DFT results

| Crystal | Symmetry | System | Method | Calculated E_g [eV] | measured |
|---|---|---|---|---|---|
| (10-10)-oriented VIrGa surface | P-62m | 12.4 Å film | HSE06 hybrid DFT | 0.00 | - |
| Mn2Ru2Rh2SiGe | P-4m2 | - | r2SCAN meta-GGA | 0.00 | - |
| (10-10)-oriented Mg3RhAg2 surface | P-3m1 | 11.8 Å film | HSE06 hybrid DFT | 0.00 | - |
| Pd4Cu3In2 | C2/m | - | HISS | 0.00 | - |
| Sr2IrRh3 | R-3m | - | MS-B86bl | 0.00 | - |
| SrCa4Mg | - | slab model of the (110) surface, about 8 Å thick (on the ordered crystal's own axes), with Ba for the outermost Ca | rMS-RPBEl | 0.00 | - |
| (10-10)-oriented LaNi2In surface | P6_3/mmc | 11.5 Å film | HSE06 hybrid DFT | 0.00 | - |
| CrW7B8 | C2 | - | r2SCAN meta-GGA | 0.00 | - |
| Ba2SnPbRh2Ge4 | Amm2 | - | DFT (PBEsol) | 0.00 | - |
| MnFeAl2 | - | slab model of the (110) surface, about 8 Å thick, with Co for the outermost Fe | HSE06 hybrid DFT | 0.00 | - |
| (010)-oriented Y4RhNi surface | C2/c | 13.1 Å film | HSE06 hybrid DFT | 0.00 | - |
| (110)-oriented WSnS3Te surface | Imm2 | 10.5 Å film | r2SCAN meta-GGA | 0.00 | - |
| FeOsAl4 | Pmc21 | - | HSE06 hybrid DFT | 0.00 | - |
| BaCu2Te2 | Pnma | - | HSE06 hybrid DFT | 1.36 | - |
| ZrAuGa | F-43m | (110) surface, 17.6 Å film | HISS+SOC | 0.00 | - |
| zircon-type DyVO4 | - | - | HSEsol | 3.70 | band gap 3.65 eV (powder, diffuse reflectance) |
| In2Te | C2/m | - | HSE06 hybrid DFT | 0.00 | - |
| (11-20)-oriented HfZrO surface | P3m1 | 4.8 Å film | HSE06 hybrid DFT | 0.00 | - |
| MnFe4PtNi2 | Cm | (010) surface, 5.4 Å film | DFT-LDA | 0.00 | - |
| Ir3PtAl4 | P4/mmm | - | HISS | 0.00 | - |
| (10-10)-oriented Cs3Rb2AuBi2 surface | R-3m | 9.1 Å film | r2SCAN meta-GGA | 0.00 | - |
| Co2PtAl3 | - | slab model of the (110) surface, about 8 Å thick (on the ordered crystal's own axes), with Si for the outermost Al | HSE06 hybrid DFT | 0.00 | - |
| (001)-oriented clinopyroxene NaScGe2O6 surface | - | 10.7 Å film | HSE06 hybrid DFT | 3.41 | - |
| (11-20)-oriented NiAs-type MgTe surface | - | 6.3 Å film | HSE12s | 1.56 | bulk MgTe (phase not stated): band gap 3.49 eV |
| (11-20)-oriented HfV3In2C2 surface | P3m1 | 4.6 Å film | HISS | 0.00 | - |
| (001)-oriented NaAlSe2 surface | C2/m | 11.3 Å film | HSE06 hybrid DFT | 3.66 | - |
| Pb4SSe2Te | P4/mmm | (110) surface, 6.2 Å film | HSE06 hybrid DFT | 1.50 | - |
| Rb2HfF6 | P-3m1 | (11-20) surface, 12.2 Å film | r2SCAN meta-GGA | 7.24 | - |
| BaMg2Ga6 | Immm | - | DFT (PBEsol) | 0.00 | - |
| CaMgPd | - | slab model of the (100) surface, about 14 Å thick | HSE06 hybrid DFT | 0.00 | - |
| (001)-oriented NaLiZnSe2 surface | C2/m | 7.9 Å film | HSE06 hybrid DFT | 2.76 | - |
| Mg2C3 | Pnnm | (100) surface, 15.8 Å film | HSE12s | 2.08 | - |